Simulation summary

When CaMgTe4 [P21/c] is calculated with PET-OMAD-S (machine-learned potential), the shear modulus (VRH average) is 13.22 GPa and the Hill-averaged Young's modulus is 35.25 GPa.
When Hf2SnGeO8 [Cmm2] is calculated with LDA, the computed E_g (direct) is 2.594 eV.
We ran PBE+D3(BJ) on ordered Sb2Te0.75Se2.25 [Pm] and found that its formation enthalpy is -0.21 eV atom⁻¹.
When NbCrGe [P-62m] (ε_[0001] = +4.5%, uniaxial) is calculated with PBEsol, the total energy per atom referenced to zero strain is 13.62 meV/atom and the σ_uniaxial (tensile > 0) is 6.895 GPa.
When InGaAl2O6 [R3] ((0001) in-plane biaxial strain of +1.6%) is calculated with LDA, the electron band mass is 0.27 m₀.
When HfTaS2Se2 [Pm] ((100) in-plane biaxial strain of +1.5%) is calculated with PBE+D3(BJ), the first-shell Se bond distance (max.) is 2.674 Å and the strain along the (100) plane normal is -0.567 %.
We ran PBE on Be5Fe2Al4 [C2/m] (+2.4% biaxial strain in the (001) plane, other dimensions held) and found that its electronic density of states near the Fermi level (within about 0.4 eV) is 0.394 states/eV per atom, its total energy per atom referenced to zero strain is 12.84 meV/atom and its average in-plane stress (tensile positive) is 7.236 GPa.
We ran rigid-ion Morse (force field) on ordered Si0.5Ge0.5O2 [Cmmm] ((001) in-plane biaxial strain of -1.5%) and found that its atomic volume is 8.7 Å3/atom.
When In2AlAs3 [Imm2] (keeping the In2GaAs3 lattice) is calculated with PBEsol (remark: without LO-TO splitting), the top zone-centre optical mode is 337 cm⁻¹.
When Ni2CoInBi [P3m1] is calculated with WC, the electronic density of states near the Fermi level (within about 0.2 eV) is 1.305 states/eV per atom, the spin polarization near the Fermi level is -63.51 % and the maximum local spin moment is 1.423 μ_B.
We ran PBE on V4Co11Si5 [R-3m] and found that its formation enthalpy is -0.40 eV atom⁻¹.
We ran MACE-MPA-0 (machine-learned potential) on ordered PbS0.5Te0.5 [R-3m] and found that its atomic volume is 31.3 Å3/atom.
We ran HSE06@PBE on InGa3Al2N6 [P3m1] (biaxially strained by -2.25% in the (0001) plane, cell otherwise fixed) and found that its computed E_gap is 2.21 eV.
When Ga2AsBr [R3m] is calculated with LDA, the atomic volume is 26.2 Å3/atom.
When tungsten monophosphide [P-6m2] is calculated with PBEsol, the atomic volume is 14.3 Å3/atom. Experiment gives WP (Pnma) a volume of 14.39 Å³/atom (diffraction).
When MgCu2SiSe4 [Pmn21] ([100] axis strained by -4.5%, remaining dimensions unchanged) is calculated with revTPSS, the computed E_gap is 1.23 eV.